Simulation summary

Compound	Symmetry	Theory	Volume per atom [A^3/atom]	measured
TaZnAl	No. 74	PBE	15.2	-
CrSiTe3	No. 162	r2SCAN+rVV10	28.3	-
RaTeI	No. 100	r2SCAN+rVV10	41.9	-
K2BeTiO4	P21	r²SCAN	14.0	-
Cs2Ba2SnTe	No. 11	r²SCAN	49.0	-
CuZr2S4	No. 227	r²SCAN	20.1	-
SnGeTe2	No. 123	vdW-DF3-opt2	29.5	-
Be2GeSe4	No. 82	r2SCAN+rVV10	20.4	-
ZrAlSi	Cmcm	r²SCAN	16.9	-
BaNI	C2/m	r2SCAN+rVV10	32.6	-
LiMgSiPN4	No. 82	r2SCAN+rVV10	9.8	-
HgICl	No. 36	r2SCAN+rVV10	33.7	-
Mg2InGa	No. 123	r²SCAN	20.6	-
SnS	P21/m	vdW-DF-cx	23.5	SnS (Pnma): volume 24.54 Å³/atom (diffraction)
LiOs2Be7Si2	No. 8	r²SCAN	9.5	-
TiOCl2	No. 71	r2SCAN+D4	19.3	-
Th3Cd2C	No. 213	PBEsol	23.3	-
Rh2H3	No. 115	PBEsol	7.4	-
NaTl4	C2/m	r²SCAN	29.2	-
TlCuSe	No. 129	r²SCAN	23.2	-
CuGaTe2	No. 112	r2SCAN+rVV10	26.9	-
SrPo6Te2	P4/nmm	PBEsol	35.7	-
CsBrF6	No. 148	r2SCAN+rVV10	17.0	volume 17.48 Å³/atom (diffraction)
CaSbS2I	No. 12	r2SCAN+rVV10	28.3	-